HSE06 hybrid DFT run on ordered GaP₀.₅As₀.₅ (010) (space group P2₁/m), 9.8 Å thick finished: theoretical band gap = 1.36 eV; vs experiment: bulk GaP0.5As0.5 (alloy, F-43m): band gap 2.0 eV (300 K)
HSE06 hybrid DFT run on Zr2PdAl, (110) film, about 11 Å thick finished: theoretical band gap = 0.00 eV
HSE06 hybrid DFT run on Ru3Ir (space group P63/mmc) finished: theoretical band gap = 0.00 eV
HISS run on ScCuIn (112̄0) (space group P6₃/mmc), 9.0 Å thick finished: theoretical band gap = 0.00 eV